| Crystal | Space group | Case | Functional | Remark | Result | experiment |
|---|---|---|---|---|---|---|
| trigonal GaPbIO6 | P312, trigonal | (0001)-plane biaxial strain: +1%, cell clamped out of plane | r²SCAN | - | low-frequency dielectric constant 18.6 | - |
| La3Y3Bi3Te2Se | Cm | - | PET-MAD-S 1.6 (machine-learned potential) | - | volume 31.9 Å3/atom | - |
| rhombohedral TaMo4 | R-3m, rhombohedral | - | GGA-PBEsol | without LO-TO splitting | top zone-centre optical mode 246 cm-1 | - |
| orthorhombic CdBe2S2Se | C222, orthorhombic | - | HSE | - | theoretical minimum direct energy gap 2.667 eV | - |
| InCl2Br | C2/m | +3% shear strain between [010] and [001] | rVV10 | - | lowest zone-center optical phonon frequency (negative if imaginary) 52.46 cm-1 | - |
| tetragonal Co5NiAl2 | I4/mmm, tetragonal | - | optB88-vdW | - | magnetic moment 0.82 μB/atom | - |
| cubic CsAu | Fm-3m, cubic | - | HSE | - | volume 51.5 Å3/atom | CsAu (Pm-3m): volume = 38.71 Å³/atom (diffraction) |
| CaPt2Zn3 | P6/mmm | - | r2SCAN+D3(BJ) | - | volume 17.0 Å3/atom | - |